DFT results

TiFe2Pd (space group P4mm) by SCAN (remark: doubtful) => density of states N(E) averaged over approximately E_F ± 0.2 eV 0.727 states/eV per atom, average electron speed at the Fermi level 3.032 10⁵ m/s, spin polarisation in the vicinity of the Fermi level -40.45 %, highest spin magnetic moment among all atomic sites 3.122 μB
EuGaAl3 (space group I-4m2), (001) biaxial strain, ε = -1% by DFT-PBEsol (remark: doubtful) => density of states N(E) averaged over approximately E_F ± 0.2 eV 0.367 states/eV per atom, spin polarisation in the vicinity of the Fermi level 31.49 %
ZrSi3C2Ge2 (space group R3m), under 8 GPa pressure by DFT-PBEsol => density of states N(E) averaged over approximately E_F ± 0.2 eV 0.359 states/eV per atom
Cd3BN3 (space group P4/mmm), +2% uniaxial strain along [100], other dimensions held by WC => density of states N(E) averaged over approximately E_F ± 0.2 eV 0.086 states/eV per atom, ΔE vs. the undeformed cell 3.287 meV atom⁻¹, applied uniaxial stress (σ > 0 for tension) 3.953 GPa
Pd4GeTi (space group P-6m2) by PBE+rVV10L => density of states N(E) averaged over approximately E_F ± 0.2 eV 0.734 states/eV per atom
BaMn2As2 (space group I4/mmm), under 20 GPa pressure by PW91 => density of states N(E) averaged over approximately E_F ± 0.2 eV 0.620 states/eV per atom, spin polarisation in the vicinity of the Fermi level -5.73 %, highest spin magnetic moment among all atomic sites 1.562 μB [experimental value: BaMn2As2 (tetragonal ThCr2Si2-type, I4/mmm) at ambient pressure: ordered moment = 3.88 μB (for Mn, 10 K, neutron powder diffraction)]
CoPt2Ni2Si4 (space group P3m1), [0001] axis strained by +1%, remaining dimensions unchanged by DFT (LDA) => density of states N(E) averaged over approximately E_F ± 0.2 eV 0.481 states/eV per atom, ΔE vs. the undeformed cell 0.912 meV atom⁻¹, applied uniaxial stress (σ > 0 for tension) 2.155 GPa
WReS3Se (space group P3m1) by WC => density of states N(E) averaged over approximately E_F ± 0.2 eV 0.406 states/eV per atom
Co2AlCu (space group P-6m2), in the unit cell of Co2NiCu by DFT-PBE => density of states N(E) averaged over approximately E_F ± 0.2 eV 1.155 states/eV per atom, average electron speed at the Fermi level 2.182 10⁵ m/s, spin polarisation in the vicinity of the Fermi level -51.65 %, highest spin magnetic moment among all atomic sites 1.182 μB, direction-averaged Drude plasma frequency 4.902 eV, ħω_p,ab 4.891 eV
Ga2BiCl (space group P-6m2) by rev-vdW-DF2 => density of states N(E) averaged over approximately E_F ± 0.2 eV 0.276 states/eV per atom
ReCl6 (space group R-3), under 2 GPa pressure by DFT (LDA) => density of states N(E) averaged over approximately E_F ± 0.2 eV 0.777 states/eV per atom, highest spin magnetic moment among all atomic sites 0.000 μB
HfNbC2 (space group P4/mmm) by revTPSS => density of states N(E) averaged over approximately E_F ± 0.2 eV 0.295 states/eV per atom, average electron speed at the Fermi level 7.094 10⁵ m/s
C15 CaPd2 (space group Fd-3m) by DFT-PBE => density of states N(E) averaged over approximately E_F ± 0.2 eV 0.557 states/eV per atom
MoReC2Se2 (space group P2/m) by DFT (LDA) => density of states N(E) averaged over approximately E_F ± 0.2 eV 0.382 states/eV per atom
Ti6GaSb (space group P-6m2), under 10 GPa pressure by r²SCAN+rVV10 => density of states N(E) averaged over approximately E_F ± 0.2 eV 0.880 states/eV per atom
NbS2, atomically thin sheet by DFT-PBEsol => density of states N(E) averaged over approximately E_F ± 0.2 eV 0.878 states/eV per atom, mean 2D Young's modulus 93.79 N/m
HfSnS2Te2, atomically thin sheet, in-plane uniaxial ε = -1.5%, ⊥ shortest lattice translation by DFT-PBE => density of states N(E) averaged over approximately E_F ± 0.2 eV 0.252 states/eV per atom
A7 Sb by r²SCAN+D4 (remark: doubtful: the k-mesh, or the interpolation on it, may be too coarse) => density of states N(E) averaged over approximately E_F ± 0.2 eV 0.069 states/eV per atom
Cu2PbSnTe4 (space group I-4) by DFT (r2SCAN) => density of states N(E) averaged over approximately E_F ± 0.2 eV 0.372 states/eV per atom
ZrTiS4 (space group I-4m2), +1% biaxial strain in the (110) plane by DFT-PBEsol (remark: doubtful) => density of states N(E) averaged over approximately E_F ± 0.2 eV 0.097 states/eV per atom
P3Sb (space group Pm) by DFT (LDA) => density of states N(E) averaged over approximately E_F ± 0.2 eV 0.213 states/eV per atom
TiPtS2Te2, atomically thin sheet by DFT (r2SCAN) => density of states N(E) averaged over approximately E_F ± 0.2 eV 0.307 states/eV per atom
ZrSeTe (space group P-6m2), in the unit cell of MoSeTe by MS2 => density of states N(E) averaged over approximately E_F ± 0.2 eV 0.739 states/eV per atom
NiSb (space group Fm-3m) by WC => density of states N(E) averaged over approximately E_F ± 0.2 eV 0.631 states/eV per atom, average electron speed at the Fermi level 8.901 10⁵ m/s